{"compound": "Bi1 Cl1 O2 Sr1", "space_group": "Cmcm, orthorhombic", "system": "chlorine-site selenium, x_Se = 16.7%", "observed": "undoped Bi1 Cl1 O2 Sr1 (Cmcm): band gap = 3.5 eV (powder)", "method": "DFT (r2SCAN)", "calculated maximum gap around the Fermi energy [eV]": 3.200, "calculated energy separation between the highest filled and lowest empty states [eV]": 0.454}
{"compound": "Ge1 Ni1 Pt1 Si1", "space_group": "Pmc21, orthorhombic", "method": "MACE-MPA-0 (machine-learned potential)", "compression modulus [GPa]": 151}
{"compound": "ordered W0.5Mo0.5Te2", "space_group": "Pm, monoclinic", "system": "sheet, number of layers: 2", "method": "DFT-PBE", "WF [eV]": 4.40}
{"compound": "(100)-oriented Cu2 O3 Sr1 surface", "space_group": "Cmmm, orthorhombic", "system": "film thickness 3.9 Å", "method": "DFT (LDA)", "DOS within ~0.2 eV of EF [states/eV per atom]": 0.560}